formula	symmetry	system	theory	volume [Å³/atom]	experimental value
hexagonal tungsten disilicide	P6₄22, no. 181	-	r²SCAN	13.4	WSi2 (I4/mmm): volume = 13.48 Å³/atom (diffraction)
AlIn₂N₃	P3̄m1, no. 164	-	PBEsol+D3	11.2	-
Au (gold)	-	-	LDA	16.5	volume = 16.88 Å³/atom (293 K, diffraction)
S₄SrW	I4₁/a, no. 88	-	GGA-PBE	27.0	-
blue gold (AuIn₂)	-	-	PET-OMAD-S (machine-learned potential)	23.3	volume = 22.91 Å³/atom (diffraction)
LuNi₂B₂C (lutetium nickel borocarbide)	I4/mmm, no. 139	-	GGA-PBE	10.6	-
L12 GeNi₃	-	at 4 GPa	r²SCAN	10.8	-
HfPtSi	F-43m	-1.5% biaxial strain in the (111) plane	GGA-PBEsol	18.1	unstrained HfPtSi (Pnma): volume = 15.91 Å³/atom (diffraction)
Ag2S	Pn-3m	-	WC	25.1	Ag2S (P21/c): volume = 18.90 Å³/atom (diffraction)
Sr3CaS4	Pm-3m	-	GGA-PBE	26.8	-
C	R-3m	-	GFN1-xTB (tight binding)	8.7	C (Fd-3m): volume = 5.67 Å³/atom (293 K, diffraction)
MoP (molybdenum phosphide)	P6̄m2, no. 187	-	r²SCAN	14.4	volume = 14.35 Å³/atom (diffraction)
NTaV	P4/nmm, no. 129	-	RPBE	11.9	-
Zn2SeO	P-4m2	-	LDA	16.0	-
ZnSe (zinc selenide)	-	-	GGA-PBE	24.2	volume = 22.55 Å³/atom (diffraction)
rock-salt tin arsenide	Fm3̄m, no. 225	at 1.5 GPa	WC	22.9	-
ZnGeN₂ (zinc germanium nitride)	R3̄m, no. 166	-3.6% biaxial strain in the (0001) plane	PET-MAD-S 1.6+D3(BJ) (machine-learned potential)	8.8	unstrained ZnGeN2 (Pna21): volume = 11.40 Å³/atom (diffraction)
Ga2AlSb3	I-4m2	-	RPBE	30.9	-
AlAs (aluminum arsenide)	-	-3% uniaxial strain along [110]	GGA-PBEsol	22.5	unstrained AlAs (F-43m): volume = 22.67 Å³/atom (diffraction)
TiN (titanium nitride)	-	+1.2% uniaxial strain along [001]	GGA-PBE	9.7	unstrained TiN (Fm-3m): volume = 9.49 Å³/atom (diffraction)
Ag3Au	Fm-3m	-	GGA-PBE	18.0	-
cubic zinc sulfide	-	-	Stillinger-Weber (force field)	19.7	volume = 19.84 Å³/atom (diffraction)
LaB6	Pm-3m	-	GGA-PBEsol	10.1	volume = 10.26 Å³/atom (diffraction)
MgCd2S3	P3m1	-	GGA-PBEsol	24.0	-